HSE06 gives Cd20 Li3 Se24 V1 [R3, #146] a theoretical VBM–CBM gap of 1.29 eV. r2SCAN gives ordered Cs0.5K0.5Si [I4_1/acd, #142] a theoretical VBM–CBM gap of 1.55 eV. HSE06 gives Te2 Th1 [Pnma, #62] a theoretical VBM–CBM gap of 1.76 eV. HSE06 predicts that Li2 O2 Sr1 [Pnma, #62] has a theoretical VBM–CBM gap of 5.75 eV. HSE06 gives Zr7W16SbO64 [R3] a theoretical VBM–CBM gap of 3.25 eV. GW (G₀W₀@r2SCAN) gives Ruddlesden-Popper Ba2ZrO4 [I4/mmm, #139] (start: r²SCAN) a theoretical VBM–CBM gap of 5.20 eV. HSE06 gives GeSi11C12 [P31m] a theoretical VBM–CBM gap of 3.06 eV. HSE06 gives Al2 O5 V1 [Cmcm, #63] a theoretical VBM–CBM gap of 2.25 eV. r2SCAN predicts that Al12O17 [Cm] has a theoretical VBM–CBM gap of 2.44 eV. r2SCAN gives Ce3SiN4 [I4/mcm] a theoretical VBM–CBM gap of 0.00 eV. r2SCAN predicts that Ba2 Na1 O6 [P4_2/mnm, #136] has a theoretical VBM–CBM gap of 0.00 eV. r2SCAN predicts that chalcopyrite BeSiP2 has a theoretical VBM–CBM gap of 1.47 eV. HSE06+D3 predicts that ordered Mg0.75Cd0.25Te [Pmn2_1, #31] has a theoretical VBM–CBM gap of 3.05 eV. Experimentally, Mg0.75Cd0.25Te (alloy, F-43m) has a band gap of 2.8 eV (film). HSE06 gives ferroelectric BaAl2O4 a theoretical VBM–CBM gap of 5.80 eV. Experimentally, BaAl2O4 (P63) has an optical gap of 6.5 eV (roughly, at 10 K, by ultraviolet excitation spectroscopy, on a powder). r2SCAN predicts that Cu1 Ir7 La16 O48 [P-1, #2] has a theoretical VBM–CBM gap of 0.00 eV. HSE06 predicts that K1 N2 Re1 [Cmce, #64] has a theoretical VBM–CBM gap of 0.00 eV. HSE06 gives Cd7 F4 O4 P2 S6 [P-4, #81] a theoretical VBM–CBM gap of 2.43 eV. HSE06 predicts that Hg1 K2 Si1 Te4 [I-42m, #121] has a theoretical VBM–CBM gap of 1.40 eV. HSE06 gives Nb1 O5 Sb1 [P-1, #2] a theoretical VBM–CBM gap of 4.13 eV. r2SCAN gives La2 O6 Ta1 V1 [P2_1/c, #14] a theoretical VBM–CBM gap of 0.32 eV. HSE06 gives C2 Nd28 O41 [P-1, #2] (remark: 4f levels left out) a theoretical VBM–CBM gap of 5.05 eV. r2SCAN+rVV10 gives Ag1 K1 Li2 O7 P2 [P2_1, #4] a theoretical VBM–CBM gap of 3.65 eV. HSE06 gives Ca2 Hf1 O13 Si3 Y2 [P-1, #2] a theoretical VBM–CBM gap of 5.71 eV. HSE06 predicts that spinel CuIn5S8 has a theoretical VBM–CBM gap of 1.15 eV. As measured, CuIn5S8 (alloy, Fd-3m) has a band gap of 1.3 eV (optical absorption).